DFT results

LiCaSbO4 (space group P2/m) by r2SCAN → volume 13 Å³ per atom
nickel aluminum silicide Ni4AlSi (space group P21/m) by r2SCAN → volume 11 Å³ per atom
cesium thallium aluminum oxide CsTlAl2O4 (space group C2) by r2SCAN → volume 17 Å³ per atom
Na-Pd-Hg compound Na2PdHg (space group F-43m) by r2SCAN → volume 20 Å³ per atom
cesium iron bromide Cs3FeBr5 (space group I4/mcm) by PBE → volume 42 Å³ per atom
hafnium tungsten carbide HfW4C5 (space group P63/mmc) by r2SCAN → volume 11 Å³ per atom
copper manganese fluoride Cu2Mn3F10 (space group P-1) by r2SCAN+U → volume 13 Å³ per atom
Ra3Cd2O3S2 (space group R3m) by r2SCAN+rVV10 → volume 25 Å³ per atom
barium nickel fluoride Ba2Ni3F15 (space group P1) by r2SCAN+U → volume 13 Å³ per atom
Cs2SiP2 (space group Ibam) by HSEsol → volume 32 Å³ per atom; vs expt.: volume = 32.66 Å³/atom (diffraction)
CsCu2Cl3 (space group Cmcm) by r2SCAN+rVV10 → volume 25 Å³ per atom; vs expt.: volume = 26.32 Å³/atom (diffraction)
tetragonal InTe (space group I4/mcm) by PBE → volume 34 Å³ per atom; vs expt.: InTe (Fm-3m): volume = 29.22 Å³/atom (diffraction)
ordered RbI0.5Br0.5 (space group R-3m) by r2SCAN+rVV10 → volume 44 Å³ per atom
IrPTe (space group Pmn21) by r2SCAN+D4 → volume 19 Å³ per atom
CaLa2Ru2 (space group P-6m2) by PBE → volume 33 Å³ per atom
rhenium oxide ReO (space group Pm-3m) by PBE → volume 11 Å³ per atom
magnesium platinum selenide Mg2PtSe4 (space group Imma), spin polarization neglected by r2SCAN → volume 23 Å³ per atom
Ba-Pt-Ag-Hg compound Ba2Pt10Ag2Hg5 (space group C2) by r2SCAN → volume 20 Å³ per atom
manganese aluminum silicide MnAlSi (space group Fdd2) by r2SCAN → volume 12 Å³ per atom
lithium neodymium carbide Li3NdC (space group P4mm) by r2SCAN+rVV10 → volume 22 Å³ per atom
rubidium chromium fluoride RbCr2F6 (space group F222) by r2SCAN+U → volume 18 Å³ per atom
Ca3Sn5 (space group P-62m) by r2SCAN → volume 29 Å³ per atom
cesium silver telluride CsAgTe (space group Cmcm) by r2SCAN → volume 43 Å³ per atom
nickel rhodium fluoride NiRhF6 (space group R-3) by r2SCAN → volume 12 Å³ per atom